DFT results

Calculations on ZrRuFeGe (F-43m) with PBE0 yield a computed smallest direct gap of 2.074 eV and a median photon energy of the optical transitions of 4.750 eV.
Calculations on HfSnPtSe6 (P3m1) with HSE12s yield a computed smallest direct gap of 1.631 eV.
When HfO2 (monoclinic, P21/c) is measured, the smallest direct gap is 5.61 eV (powder, 300 K, diffuse reflectance). With mTASK, we obtain for cotunnite HfO2 a computed smallest direct gap of 4.810 eV.
Calculations on Cs2GeCl3Br (I4mm) with B3LYP yield a computed smallest direct gap of 2.860 eV.
Calculations on SrTe3 (P-421m) (at 2 GPa) with HSE06 yield a computed smallest direct gap of 1.490 eV.
With HSE06, we obtain for MgAg2SnSe4 (I-42m) ((110) in-plane biaxial strain of -0.75%) a computed smallest direct gap of 1.066 eV, a strain energy of 0.739 meV/atom and a mean biaxial stress (tension positive) of -0.554 GPa.
Calculations on In2Al3As4Sb (Imm2) with HSE06 yield a computed smallest direct gap of 1.256 eV.
Calculations on C4Cl3CoO4Si (R3) with DD-PBE0 yield a computed smallest direct gap of 7.452 eV.
With AM05, we obtain for Cs2Na2HfS4 (C222) a computed smallest direct gap of 3.282 eV.
With WC, we obtain for KBaHgBi (F-43m) a computed smallest direct gap of 0.948 eV.
With r²SCAN+D3(BJ), we obtain for Pt3Nb2S8 (P-3m1) a computed smallest direct gap of 2.038 eV.
With PBEsol, we obtain for Sr3WO6 (C2/m) a computed smallest direct gap of 3.141 eV.
Calculations on RbAu2PSe4 (I222) ((001) in-plane biaxial strain of +1.5%) with PBEsol yield a computed smallest direct gap of 0.849 eV.
With DD-RSH-CAM, we obtain for C4H20Cl6Ir2O6 (P-1) (pressure: 2 GPa) a computed smallest direct gap of 6.119 eV.
With HSE06, we obtain for K4Na2SbBi (P-6m2) (-3.6% [1-100] uniaxial strain) a computed smallest direct gap of 0.545 eV, a strain energy of 4.069 meV/atom and a uniaxial tensile stress (negative in compression) of -1.151 GPa.
Calculations on SnCl3Br (Pmn21) (pressure: 0.5 GPa) with DD-r²SCANH yield a computed smallest direct gap of 6.287 eV.
With rVV10, we obtain for CaH2Te2 (P-3m1) a computed smallest direct gap of 2.142 eV.
Calculations on BaBi2Sc2S7 (R32) with HSE06 yield a computed smallest direct gap of 3.492 eV.
With HSE06, we obtain for Mg2C (Fm-3m) ((001) in-plane biaxial strain of -0.75%) a computed smallest direct gap of 2.457 eV, a hole effective mass (harmonic mean over directions) of 0.634 m_e, a strain energy of 1.432 meV/atom and a mean biaxial stress (tension positive) of -2.359 GPa.
With TPSSh, we obtain for LaAuSeSO8 (P3m1) a computed smallest direct gap of 2.647 eV.
Calculations on HfZrTiSe6 (P312) (+1.5% (0001) biaxial strain, out-of-plane dimension fixed) with HSE06+D3 yield a computed smallest direct gap of 1.460 eV, a strain energy of 4.386 meV/atom and a mean biaxial stress (tension positive) of 2.006 GPa.
With QSGW, we obtain for TiRuAl2 (F-43m) (+1.5% biaxial strain in the (111) plane) a computed smallest direct gap of 0.758 eV.
Calculations on TlTaF6 (R-3) with DD-r²SCANH yield a computed smallest direct gap of 8.505 eV.
Calculations on Cs2CuAuI6 (I4/mmm) with TASK yield a computed smallest direct gap of 0.987 eV.